Calculated properties

Compound	Space group	Case	Theory	Remark	Mean atomic volume [Å³ per atom]	measured
BaRh2P2	I4/mmm	-	TM	-	19.3	-
BiTl₂Ag₃O₆	C2/m	-0.8% biaxial strain in the (100) plane	PBEsol	-	16.7	-
ordered Cd₀.₈₇₅Hg₀.₁₂₅S	P3m1	-	Stillinger-Weber (force field)	-	24.9	-
InOsMoLi	F-43m	-	WC	-	15.2	-
Ni₂Al₃	Immm	-	BEEF-vdW	-	13.5	-
TiSe₂	Pnma	-	HSE06	doubtful: it relaxed to a cell whose proportions differ from the given one's by over 8%	18.8	TiSe2 (P-3m1): volume = 21.80 Å³/atom (diffraction)
AlGaIn₂O₆	P-6m2	-	r2SCAN	-	11.2	-
Sr₂SiF₈	C2/m	+3% uniaxial strain along [001]	r2SCAN	-	14.3	-
ScNiGa5	P4/mmm	-	PET-OMat-S (machine-learned potential)	-	16.5	-
ScY₂CdN	P4/mmm	-	PET-OMAD-S (machine-learned potential)	-	20.1	-
Ni₄Li₂AsP₃	Amm2	-	PET-OMat-S (machine-learned potential)	-	13.6	-
Nb₃CN₂	I4/mmm	-	r2SCAN	-	11.0	-
ZrScGe₄	F-43m	-	HSE06	-	18.6	-
Ar	Pm-3n	at 1.5 GPa	vdW-DF2	-	31.0	-
PbZn₂YMg	I-4m2	-	LDA	-	20.4	-
RhYTe	F-43m	-2.4% biaxial strain in the (111) plane	PET-MAD-S 1.6 (machine-learned potential)	-	22.5	-
MgZr3N4	I4/mmm	-	MACE-MPA-0 (machine-learned potential)	-	11.8	-
Y2Se2S	P-1	-	r2SCAN	-	27.9	-
Au₄Ge₄Bi₃Sb	P3m1	-	BEEF-vdW	-	24.6	-
PdSbAs	Pmn2₁	+1.6% biaxial strain in the (001) plane	r2SCAN+SOC	-	21.8	-
Sn₃Ge₂Si	I-4m2	-	r2SCAN	-	28.2	-
Al₈Pt₃Ni	Pm-3m	-	EAM (force field)	-	16.7	-
Ru₂WSi	P4/mmm	-	r2SCAN	-	13.5	-
MgSr₂BaO	P4/mmm	-	MACE-MPA-0 (machine-learned potential)	-	32.3	-
Sn₂Ni	Fm-3m	-	LDA	-	19.3	-
WAl2Cu	P4/mmm	-	LDA	-	13.7	-
Ga2AlSb3	I-4m2	+2.4% uniaxial strain along [100]	OFR2	-	28.9	-
TaTi₂S₅Se	P3m1	-	rVV10	-	20.1	-
SrGa3Al4	P4/mmm	-	PBEsol	-	19.9	-
Si₃GeSn₂	I-4m2	-	PET-OMat-S (machine-learned potential)	-	25.9	-
B₂Al₂P₃Sb	R3m	-	mBEEF	-	16.4	-
RhZnF₆	R-3	-	SevenNet-0 (machine-learned potential)	-	13.4	-